Computed values

- Ca2LaRuO6 (Pc): r2SCAN bulk elastic modulus 141 GPa
- chalcopyrite-ordered Ga$_{2}$SbAs: r²SCAN+rVV10 bulk elastic modulus 64 GPa
- La4PtSe3 (Cmmm): r²SCAN+rVV10 bulk elastic modulus 71 GPa
- Sr4LaMn5O15 (C2/m): r²SCAN+U bulk elastic modulus 182 GPa
- La$_{12}$SnSi$_{6}$ (No. 204): r2SCAN bulk elastic modulus 42 GPa
- ScGe$_{2}$TaO$_{8}$ (No. 119): r2SCAN bulk elastic modulus 222 GPa
- La$_{2}$CuTi$_{3}$O$_{10}$ (No. 119): r2SCAN bulk elastic modulus 147 GPa
- La$_{2}$MgRh$_{4}$As$_{3}$ (No. 115): r2SCAN bulk elastic modulus 130 GPa
- Hf2Nb2Al3 (P6/mmm): r2SCAN bulk elastic modulus 143 GPa
- Ca6AgZn5 (Cmmm): r2SCAN bulk elastic modulus 38 GPa
- HgZnTe$_{2}$ (No. 115): r²SCAN+rVV10 bulk elastic modulus 48 GPa
- Co$_{8}$RhS$_{8}$ (No. 225): r2SCAN bulk elastic modulus 116 GPa
- Y$_{3}$Ir$_{2}$CuAl$_{3}$ (No. 189): r2SCAN bulk elastic modulus 115 GPa
- Y5Ga2 (C2/c): r2SCAN bulk elastic modulus 54 GPa
- Ti$_{2}$V$_{2}$N$_{3}$ (No. 12): r2SCAN bulk elastic modulus 232 GPa
- HfTiAsP (P-3m1): r2SCAN bulk elastic modulus 139 GPa
- YPtZn$_{11}$ (No. 12): r2SCAN bulk elastic modulus 104 GPa
- Rb$_{2}$Mg(SeO$_{4}$)$_{2}$·6H$_{2}$O (No. 14): r2SCAN bulk elastic modulus 25 GPa
- Zr$_{6}$In$_{5}$Al (No. 71): r2SCAN bulk elastic modulus 102 GPa
- cubic inverse perovskite Ca$_{3}$SiO: r2SCAN bulk elastic modulus 66 GPa
- LaFeC$_{2}$ (No. 9): r2SCAN bulk elastic modulus 137 GPa
- C$_{14}$H$_{24}$AuKN$_{2}$O$_{6}$S$_{2}$ (No. 2): r²SCAN+rVV10 bulk elastic modulus 12 GPa
- Sc$_{4}$BiSbSe$_{2}$ (No. 10): r2SCAN bulk elastic modulus 75 GPa
- Pt3Ga4 (C2/m): r2SCAN bulk elastic modulus 91 GPa
- Y$_{2}$CoAl$_{4}$Si$_{2}$ (No. 139): r2SCAN bulk elastic modulus 102 GPa
- La$_{6}$MgSn$_{2}$S$_{14}$ (No. 143): r2SCAN bulk elastic modulus 59 GPa
- CeZrF$_{7}$ (No. 4): r²SCAN+U bulk elastic modulus 46 GPa
- Ca$_{8}$Fe$_{5}$Al$_{3}$O$_{20}$ (No. 1): r²SCAN+U bulk elastic modulus 144 GPa
- Pb(OH)Cl (C2/m): r²SCAN+rVV10 bulk elastic modulus 38 GPa
- Nb$_{8}$N (No. 136): r2SCAN bulk elastic modulus 195 GPa
- La$_{8}$IrIn$_{2}$ (No. 12): r2SCAN bulk elastic modulus 43 GPa
- FePd$_{3}$ (No. 166): r2SCAN bulk elastic modulus 178 GPa [observed: FePd3 (atomically ordered cubic (Cu3Au type), Pm-3m): bulk modulus 188 GPa (single crystal, high-pressure single-crystal neutron diffraction)]